When Hf6SnBi2 intermetallic in P-62m is calculated with PBEsol (remark: without LO-TO splitting), the highest optical phonon frequency at Γ is 243 cm^-1.
When MnPd3Co3Pt intermetallic in P4mm is calculated with PBEsol, the average volume per atom is 13.0 Å³/atom.
When T′-lanthanum copper oxide in I4/mmm is calculated with PBEsol, the average volume per atom is 14.0 Å³/atom. When La2CuO4 (Cmce) is measured, the volume is 13.63 Å³/atom (diffraction).
We ran PBEsol on ordered AlP0.5As0.5 in Pmn21 (+1.2% uniaxial strain along [010]) and found that its electron effective mass m* is 0.31 m0.
When the lanthanum nickel indium silicide La2Ni4InSi3 in P-4m2 (-4.5% uniaxial strain along [100]) is calculated with r2SCAN, the average volume per atom is 16.8 Å³/atom.
When double perovskite Ba2NiMoO6 is calculated with HSE06, the strong-absorption onset (α = 10 μm⁻¹) is 4.168 eV, the reflectivity R(λ = 589 nm) is 15.25 %, the refractive index at a wavelength of 589 nm is 2.281, the extinction coefficient κ (λ = 589 nm) is 0.000, the refractive index at a wavelength of 193 nm is 1.379 and the extinction coefficient κ (λ = 193 nm) is 0.581.
We ran r2SCAN on Ga4Al4Sb5As3 in P3m1 (-0.75% biaxial strain in the (11-20) plane) and found that its calculated band gap is 0.00 eV.
We ran TM on In5AlP2As4 in P4mm (remark: doubtful: it includes the strain energy of another functional's geometry) and found that its heat of formation is -0.06 eV/atom.
When N2S3O in Cc is calculated with rev-vdW-DF2 (remark: doubtful), the electron effective mass m* is 7.24 m0.
When CrGeAl2 in I4/mmm (at 20 GPa) is calculated with PBEsol, the average volume per atom is 12.5 Å³/atom.
We ran BEEF-vdW on Ta3BC3 in Imm2 and found that its heat of formation is -0.14 eV/atom.
We ran PBEsol on ordered BeS0.5Te0.5 in I-42d and found that its calculated band gap is 2.06 eV.
When C12H10P2Te2 in P1 (at 2 GPa) is calculated with r2SCAN+D3(BJ), the calculated band gap is 0.68 eV.
We ran PBEsol on MgYAu2 in P63/mmc and found that its elastic stiffness c33 is 167.8 GPa, its elastic stiffness c44 is 32.64 GPa, its polycrystalline Poisson's ratio ν (Hill average) is 0.338, its vL (polycrystal) is 3.739 km s⁻¹, its polycrystalline transverse sound velocity is 1.848 km s⁻¹ and its θD from elastic constants is 225.4 K.
When ordered Cd0.75Zn0.25O in Cmmm is calculated with Hartree-Fock, the calculated band gap is 9.14 eV. As measured, Cd0.75Zn0.25O (alloy, Fm-3m) has an optical gap of 2.8 eV.
When C12H4I4Se2S4 in P-1 (at 6 GPa) is calculated with HSE06, the calculated band gap is 0.22 eV.
When BaSrHgPb intermetallic in F-43m is calculated with PET-OMAD-S (machine-learned potential), the heat of formation is -0.61 eV/atom.
We ran PBEsol on the hafnium tantalum nitride Hf3Ta2N5 in C2/m (+3.6% biaxial strain in the (001) plane) and found that its calculated band gap is 0.00 eV.
When MgPd5Cd2 intermetallic in I4/mmm is calculated with PBEsol, the calculated band gap is 0.00 eV.
When ZnPd3 intermetallic in P63/mmc is calculated with vdW-DF2, the electronic density of states near the Fermi level (within about 0.2 eV) is 0.948 states/eV per atom.
We ran PBEsol on Hf3In2 intermetallic in R-3m (at 0.5 GPa) and found that its electronic density of states near the Fermi level (within about 0.2 eV) is 0.969 states/eV per atom.
We ran HSE06 on BaAgSb in P-6m2 (remark: doubtful: it includes the strain energy of another functional's geometry) and found that its heat of formation is -0.92 eV/atom.
When Mn4FeRu3Ni4Ga4 in P-43m (+1.5% uniaxial strain along [111], other dimensions held) is calculated with CHGNet 0.3.0 (machine-learned potential), the ΔE vs. the undeformed cell is 1.478 meV per atom and the uniaxial stress (+ tensile, − compressive) is 2.960 GPa.
We ran r2SCAN on RhCu5 intermetallic in Amm2 and found that its average volume per atom is 12.0 Å³/atom.